r²SCAN+rVV10 run on ilmenite SnTiO3, 2D form, 1 layer thick finished: calculated min. direct gap = 2.764 eV
HSE06 run on ThCu2P2 (P-3m1), (11-20) surface, 7.9 Å slab finished: calculated min. direct gap = 1.330 eV
HSE06 run on InAlSe2 (C2/c), (001) surface, 9.8 Å film finished: calculated min. direct gap = 2.116 eV
HSE06 run on LiLa2TaO6 (R-3), (11-20) surface, 11.3 Å slab (remark: doubtful: the cells may differ in a second way, such as a distortion that only some of them made, so their differences needn't come from the stated change) finished: calculated min. direct gap = 5.438 eV
PBEsol run on SnGe4Se4Te (R3m), (11-20) surface, 4.0 Å film finished: calculated min. direct gap = 0.984 eV
HSE06 run on Pb4SnSe2Te3 (C2/m) finished: calculated min. direct gap = 0.751 eV
HISS+SOC run on SrLaCuSe3 (P2_1/m), (010) surface, 4.1 Å slab finished: calculated min. direct gap = 3.173 eV
HSE06 run on Cd4S3Te (Cm), (010) surface, 6.4 Å film finished: calculated min. direct gap = 2.708 eV
SOGGA run on CaSn2Te3 (P-3m1), (11-20) surface, 11.1 Å slab finished: calculated min. direct gap = 0.397 eV
vdW-DF-C09 run on LiInSi2O6 (C2/c), (001) surface, 7.6 Å film finished: calculated min. direct gap = 1.411 eV
N12-SX run on K2Li2SnTe4, (110) slab, ca. 9 Å thick, in the ordered crystal's own setting finished: calculated min. direct gap = 2.222 eV
HSE06 run on Sr2HgAsSb (Cmc2_1), (100) surface, 9.2 Å slab finished: calculated min. direct gap = 1.679 eV
revTPSS run on SrPo (Fm-3m), (001) surface, 10.1 Å slab finished: calculated min. direct gap = 1.799 eV
HSE06 run on geikielite (MgTiO3), (10-11) surface, 12.5 Å slab finished: calculated min. direct gap = 5.205 eV; vs measured: bulk MgTiO3 (R-3): band gap = 3.7 eV (298 K)
HSE06 run on InPS2Se2 (C2), (100) surface, 5.9 Å slab finished: calculated min. direct gap = 2.091 eV
r²SCAN+D3(BJ) run on Rb2AuCl (R-3m), (10-10) surface, 5.4 Å slab finished: calculated min. direct gap = 3.088 eV
LDA run on InAlPAs (Pmm2) finished: calculated min. direct gap = 1.004 eV
PBEsol run on Ga2SiS (I-42d) finished: calculated min. direct gap = 1.362 eV
HSEsol run on BeCd3S4 (I-42m), (100) surface, 11.2 Å slab finished: calculated min. direct gap = 1.667 eV
HSE06 run on HgZn2SSe2 (Cm), (010) surface, 8.0 Å slab finished: calculated min. direct gap = 2.329 eV
HSE06 run on Al2Se3 (Imm2), (110) surface, 14.5 Å slab finished: calculated min. direct gap = 3.174 eV; vs measured: bulk Al2Se3 (wurtzite, P63mc): band gap = 3.1 eV (298 K)
r²SCAN+D3(BJ) run on MgAg2SiS4 (I-42m), (100) surface, 8.2 Å slab finished: calculated min. direct gap = 1.260 eV
HSE03 run on BaSe2S (P-42_1m), (100) surface, 14.1 Å slab finished: calculated min. direct gap = 1.771 eV
HISS+SOC run on BaS3 (Aea2), (100) surface, 10.3 Å slab finished: calculated min. direct gap = 2.633 eV; vs measured: BaS3 (P-421m): optical gap = 2.6 eV (give or take 0.1, at room temperature, from a Tauc plot of transmittance, on a polycrystalline film)
LDA run on RbSnCl3 (P2_1/m), (001) surface, 7.8 Å slab finished: calculated min. direct gap = 3.768 eV
r²SCAN run on SrZrSe3 (Pnma) finished: calculated min. direct gap = 0.479 eV
r²SCAN run on SrMgSe2 (R-3m), (10-10) surface, 9.5 Å slab (remark: doubtful: the cells may differ in a second way, such as a distortion that only some of them made, so their differences needn't come from the stated change) finished: calculated min. direct gap = 1.317 eV
HSE06 run on CdHgS2 (Pmc2_1), (010) surface, 14.3 Å slab finished: calculated min. direct gap = 1.630 eV
PBEsol+D3 run on MgCd4Te5 (R3m), (11-20) surface, 6.9 Å slab finished: calculated min. direct gap = 1.808 eV
HSE06 run on CsScS2 (R3m), (11-20) surface, 13.4 Å film finished: calculated min. direct gap = 2.893 eV
sX-LDA run on HgSe (Pmn2_1), (110) surface, 7.8 Å slab finished: calculated min. direct gap = 1.374 eV; vs measured: bulk HgSe (F-43m): band gap = 0.0 eV (zero-gap material)
HISS+SOC run on BiF3 (Cmcm), (001) surface, 10.9 Å slab finished: calculated min. direct gap = 6.140 eV